DFT results

DFT-PBEsol gives ordered Sr$_{0.5}$Ca$_{1.5}$AuSb (P$\bar{4}$m2, No. 115) a polycrystalline shear wave velocity of 2.030 km s⁻¹ and an elastic-constant Debye temperature T$_{D}$ of 225.9 K. DFT-PBEsol gives InCuCl$_{4}$ (I$\bar{4}$, No. 82) (remark: doubtful: two programs disagree under PBEsol) a Poisson's ratio (Voigt–Reuss–Hill average) of 0.177. DFT-HSE06 gives GaAlN2 (R-3m) (at 9 GPa) a calculated E$_{g}$ of 3.7 eV. r2SCAN+rVV10 predicts that InScGaN$_{3}$ (Imm2, No. 44) has a conduction-band effective mass of 0.17 mₑ. DFT-PBEsol predicts that PdMoNb$_{2}$ (P4/mmm, No. 123) has a lowest optical phonon frequency at Γ (imaginary shown as negative) of 130.9 cm⁻¹. optB86b-vdW predicts that LaRhCo2 (R-3m) has a density of states N(E) averaged over approximately E$_{F}$ ± 0.2 eV of 1.438 states/eV per atom, a Fermi-surface average of v$_{F}$ of 1.967 10⁵ m/s, a spin polarization around the Fermi energy of -52.04 % and a maximum local spin moment of 1.045 μB. PBEsol+D3(BJ) gives Ga$_{3}$P$_{2}$Bi (P3m1, No. 156) a volume per atom of 23 Å³/atom. HSE12s gives TaNiAs (P63/mmc) (remark: without LO-TO splitting) a highest phonon wavenumber at q = 0 (without LO–TO splitting) of 360 cm⁻¹. DFT-PBEsol predicts that MgNiCo$_{2}$N (P4/mmm, No. 123) (remark: without LO-TO splitting) has a highest phonon wavenumber at q = 0 (without LO–TO splitting) of 592 cm⁻¹. MACE-MPA-0 (machine-learned potential) gives BaCa2LaIr (P4/mmm) a G$_{VRH}$ of 15.10 GPa, a Hill Young's modulus E$_{H}$ of 38.87 GPa, an elastic constant C$_{11}$ of 48.11 GPa, an elastic constant C$_{12}$ of 13.90 GPa, an elastic constant C$_{13}$ of 19.46 GPa and an elastic constant C$_{33}$ of 83.08 GPa. MN15 predicts that orthorhombic CdO4S (Cmcm) has a calculated direct gap E$_{g}$,dir of 7.815 eV. DFT-HSE06 predicts that Ag$_{2}$S (P2$_{1}$2$_{1}$2$_{1}$, No. 19) has a calculated direct gap E$_{g}$,dir of 0.151 eV. Measurements on Ag2S (P21/c) find a band gap of 1.0 eV (300 K). DFT-PBEsol predicts that TiSiC$_{2}$ (P$\bar{4}$m2, No. 115) has a lowest optical phonon frequency at Γ (imaginary shown as negative) of 256.0 cm⁻¹. DFT-r2SCAN gives Ga$_{2}$Ni$_{2}$La (I4/mmm, No. 139) a formation energy per atom of -0.5 eV atom⁻¹. DFT-r2SCAN gives Sr$_{2}$SiO$_{4}$ (I4/mmm, No. 139) (same cell size and shape as Ca$_{2}$SiO$_{4}$) an ε(0) of 11. DFT-PBEsol predicts that zircon-type HfSiO$_{4}$ (-2% equibiaxial strain in (110)) has a lowest optical phonon frequency at Γ (imaginary shown as negative) of 120.8 cm⁻¹. r2SCAN+rVV10 gives WCo2Ni (P4/mmm) a volume per atom of 11 Å³/atom. sX-LDA gives KGeAs (P3m1) a calculated E$_{g}$ of 0.4 eV. DFT-HSE06 predicts that CdAg$_{2}$GeS$_{4}$ (I$\bar{4}$, No. 82) (+0.75% equibiaxial strain in (001)) has a calculated E$_{g}$ of 2.0 eV. Measurements on unstrained CdAg2GeS4 (orthorhombic, Pna2_1, Pna21) find a band gap of 2.32 eV. revTPSS gives Sn$_{2}$Ru (I4/mcm, No. 140) (+0.8% equibiaxial strain in (100)) a density of states N(E) averaged over approximately E$_{F}$ ± 0.2 eV of 0.630 states/eV per atom. MACE-MPA-0 (machine-learned potential) predicts that ordered Rb$_{0.5}$K$_{0.5}$MgSb (P4mm, No. 99) (remark: without LO-TO splitting) has a highest phonon wavenumber at q = 0 (without LO–TO splitting) of 227 cm⁻¹. DFT-HSE06 predicts that Ag$_{3}$Na$_{3}$Sb$_{2}$ (R$\bar{3}$m, No. 166) ([0001] axis strained by +2%, remaining dimensions unchanged) (remark: without LO-TO splitting) has a highest phonon wavenumber at q = 0 (without LO–TO splitting) of 211 cm⁻¹. DFT-PBEsol gives CdS (I4/m, No. 87) a volume per atom of 30 Å³/atom. Experimentally, CdS (F-43m) has a volume of 24.81 Å³/atom (diffraction). r2SCAN+D3(BJ) gives Nb2TeSe3 (P3m1) a volume per atom of 23 Å³/atom.